Task: estimate the MACE-MPA-0 (machine-learned potential) result for the (001) aluminium surface (8.0 Å thick film).
Answer: surface energy σ 0.99 J/m^2
In experiments on Al (fcc, Fm-3m), the mean surface energy is 1.1 J/m².

Task: estimate the rSCAN result for ordered Si₀.₇₅Ge₀.₂₅ (Imm2) (remark: doubtful: it includes the strain energy of another functional's geometry).
Answer: enthalpy of formation 0.03 eV/atom

Task: estimate the PBEsol+D3 result for ordered Mg₀.₂₅Cd₀.₇₅O (Amm2).
Answer: hole effective mass (harmonic mean over directions) 0.249 mₑ

Q: What does DFT-PBE give for the (010) CuAl₃ surface (C2/m) (5.6 Å thick film)?
A: The vacuum work function is 4.15 eV.

Task: estimate the PBE+D3(BJ) result for a nanosheet of rhombohedral bismuth iodide (R3̄) (2 layers thick).
Answer: hole effective mass (harmonic mean over directions) 2.488 mₑ

Task: estimate the HSEsol result for BeO (P42/mnm).
Answer: calculated E_g^dir 9.000 eV
In experiments on BeO (P63mc), the band gap is 10.6 eV.

Task: estimate the DFT (LDA) result for a nanosheet of ordered AlSe₀.₅S₀.₅ (P6₃mc) (1 monolayer).
Answer: enthalpy of formation -0.82 eV/atom

Q: What does r2SCAN+D3(BJ) give for the (010) RbTlTe surface (Pnma) (7.7 Å thick film)?
A: The calculated E_g^dir is 1.376 eV.

Q: What does DFT-PBEsol give for V_{Si}⁰ (next to 2 Si and 6 Zr) in C49 zirconium disilicide (supercell of 30 atoms)?
A: The density of electronic states g(E) within roughly 0.4 eV on either side of the Fermi level is 0.261 states/eV per atom.

Q: What does DFT-PBEsol give for copper(II) oxide (P4₂/mmc)?
A: The lattice constant a is 2.897 Å, the c is 5.103 Å, the ρ is 6.167 g/cc, the mean nearest-neighbour distance is 1.930 Å and the shortest interatomic contact is 1.930 Å.
Measurements on CuO (tenorite, C2/c) find a density of 6.5 g/cm³.

Q: What does DFT-PBE give for the (112̄0) CoNiGeSi₃ surface (R3m) (7.7 Å thick film)?
A: The density of electronic states g(E) within roughly 0.2 eV on either side of the Fermi level is 0.438 states/eV per atom.

Q: What does DFT (LDA) give for PtSn4 (Ccce)?
A: The density of electronic states g(E) within roughly 0.2 eV on either side of the Fermi level is 0.310 states/eV per atom.

Q: What does DFT-HSE06 give for the (11-20) surface of MgZnSe2 (P3m1) (6.1 Å film)?
A: The ionization potential is 6.59 eV.

Q: What does PBE+D3 give for Oᵢ⁰ in cristobalite-type boron orthophosphate (supercell of 48 atoms)?
A: The calculated largest eigenvalue gap in the neighborhood of the Fermi level is 4.897 eV and the calculated gap between the highest occupied and lowest unoccupied levels is 4.897 eV.

Task: estimate the DFT-PBE result for the (112̄0) ordered GaP₀.₄As₀.₆ surface (R3m) (3.9 Å thick film).
Answer: conduction band minimum below the vacuum level 3.56 eV

Task: estimate the DFT-PBEsol result for HgTe (I-4m2).
Answer: V/N 26.6 Å3/atom
Experimentally, HgTe (F-43m) has a volume of 33.70 Å³/atom (diffraction).

Task: estimate the DFT-r2SCAN result for In_{Zn} in ordered ZnSe₀.₂₅S₀.₇₅ (P4̄3m) (1 out of 16).
Answer: lattice constant a 5.502 Å, average nearest-neighbor distance at the 4-coordinate dopant site 2.634 Å and relative change in mean atomic volume 2.454 %

Task: estimate the MACE-MPA-0+D3(BJ) (machine-learned potential) result for MoCrS₂Se₂ (P3m1).
Answer: enthalpy of formation -0.69 eV/atom

Task: estimate the DFT-PBE result for α-quartz SiO2 (P3221) (remark: doubtful: it includes the strain energy of another functional's geometry).
Answer: enthalpy of formation -2.80 eV/atom
Experiment gives SiO2 (P3221) a formation enthalpy of -910.7 kJ/mol (alpha quartz, single crystal, 298.15 K).

Q: What does PET-OMAD-S (machine-learned potential) give for the (010) Cd₃S₂Se surface (Imm2) (12.6 Å thick film)?
A: The surface energy σ is 0.42 J/m^2.

Task: estimate the HSE03 result for ordered Ge₀.₅Si₀.₅O₂ (Cmmm).
Answer: calculated E_g^dir 4.280 eV

Task: estimate the RPBE result for the (110) surface of VCo2Si (Fm-3m) (8.0 Å film) (remark: doubtful: it includes the strain energy of another functional's geometry).
Answer: surface energy σ 1.90 J/m^2

Q: What does PET-OMat-S (machine-learned potential) give for V_{N}⁰ in aluminium nitride (F4̄3m) (supercell size: 32 atoms, chemical potential limit: Al-rich)?
A: The defect formation energy is 1.44 eV.

Q: What does DFT-PBE give for cubic Laves phase CaPd₂?
A: The density of electronic states g(E) within roughly 0.4 eV on either side of the Fermi level is 0.509 states/eV per atom.